DFT results

When K₂BaMnV₂O₈ (space group P3̄m1, no. 164) (biaxially strained by +1% in the (112̄0) plane) is calculated with PBEsol+U, the largest spin moment on one atom is 4.584 μB.

When CaFe2O4-type BaGd₂O₄ is calculated with PBE+U, the largest spin moment on one atom is 6.840 μB.

When Ca₃CoO (space group Pm3̄m, no. 221) (spin spiral, turn angle 120°) is calculated with HISS, the largest spin moment on one atom is 2.077 μB.

We ran DFT (r2SCAN) on Ti₂NbVO₈ (space group P2/m, no. 10) (biaxially strained by +1.5% in the (001) plane) and found that its largest spin moment on one atom is 1.734 μB, its energy relative to the unstrained cell is 3.081 meV/atom and its mean in-plane stress, positive in tension is 3.833 GPa.

When SrCuCl₄ (space group I4/mcm, no. 140) is calculated with DFT (LDA), the largest spin moment on one atom is 0.001 μB.

When CrSiO₃ (space group Pmma, no. 51) (spin spiral, turn angle 120°) is calculated with optB86b-vdW+U, the largest spin moment on one atom is 3.704 μB and the energy relative to the parallel start is -38.81 meV per Cr atom.

We ran r²SCAN+rVV10 on V₂Sn₂S₇Se (space group P3m1, no. 156) (in the unit cell of Nb₂Sn₂S₇Se) and found that its largest spin moment on one atom is 1.304 μB.

We ran DFT (r2SCAN) on Mg2CoAs2O8 (space group P-1) and found that its largest spin moment on one atom is 2.677 μB.

We ran hybrid DFT (HSE06) on Na₃PuO₄ (space group Fmmm, no. 69) (biaxially strained by +2.4% in the (001) plane) and found that its largest spin moment on one atom is 3.478 μB.

We ran DFT-PBEsol on Mn₂Ag₂AsS₆ (space group C2/c, no. 15) (remark: doubtful: the cells may differ in a second way, such as a distortion that only some of them made, so their differences needn't come from the stated change) and found that its largest spin moment on one atom is 2.234 μB and its energy relative to the C2/m order with 67% unlike pairs is -26.86 meV/atom.

When Rb₂LiNiF₆ (space group Fm3̄m, no. 225) (ferromagnetic) is calculated with hybrid DFT (HSE06), the largest spin moment on one atom is 1.025 μB.

When Mg₂Mn₂S₃Te (space group R3m, no. 160) (in the unit cell of Mg₂Hg₂S₃Te) is calculated with DFT (r2SCAN), the largest spin moment on one atom is 4.506 μB.

We ran optB88-vdW on V₂OH₂F₂ (space group C2/c, no. 15) and found that its largest spin moment on one atom is 1.876 μB.

When Ni₂ZrSnO₆ (space group R3, no. 146) (ferromagnetic) is calculated with SCAN, the largest spin moment on one atom is 1.680 μB.

We ran TASK on Li₃TaNb₂Co₃Al₃ (space group Imm2, no. 44) (Imm2 chemical order, 33% hetero-pairs) (remark: doubtful) and found that its largest spin moment on one atom is 0.000 μB.

When dinickel orthosilicate (space group Fd3̄m, no. 227) (at a pressure of 20 GPa) is calculated with HLE17, the largest spin moment on one atom is 1.587 μB. As measured, Ni2SiO4 (Pnma) has an ordered moment of 2.08 μB (for Ni, the larger of two sites' moments, at 2 K, by neutron diffraction, on a powder).